Calculated properties

When BaCu2GeTe4 (space group Ama2) is calculated with r2SCAN+rVV10, the density is 5.81 g/cm³, the energy above competing phases is 61 meV/atom and the cohesive energy is 3.63 eV/atom.
We ran DFT-HSE06 on ordered Mg0.5Hg0.5S (space group I-42d) and found that its calculated band gap is 2.26 eV.
When the (104) face of YCo2Si2 (space group I4/mmm) (treated as non-magnetic) is calculated with DFT-r2SCAN, the surface energy is 2.00 J/m2.
When the (100) face of Mn6ZnGaN2 (space group Fm-3m) is calculated with DFT-r2SCAN (remark: on the Mn2ZnGa side of (100), next to Mn), the barrier to splitting gaseous H2 in r2SCAN is 0.28 eV and the transition-state energy for splitting H2 in r2SCAN is 0.28 eV.
We ran DFT-PBEsol on YRu3Si2 (space group P6/mmm) and found that its bulk modulus is 201 GPa.
We ran r2SCAN+U+rVV10 on CrOF (space group Pmn21) and found that its bulk modulus is 177 GPa.
We ran r2SCAN+U on K2LiFeO3 (space group Cmme) and found that its density is 3.05 g/cm³ and its energy above competing phases is 44 meV/atom.
When ilmenite AgSbO3 (space group R-3) is calculated with DFT-r2SCAN, the volume is 13.8 Å³/atom. In experiments on AgSbO3 (Fd-3m), the volume is 13.44 Å³/atom (298 K, diffraction).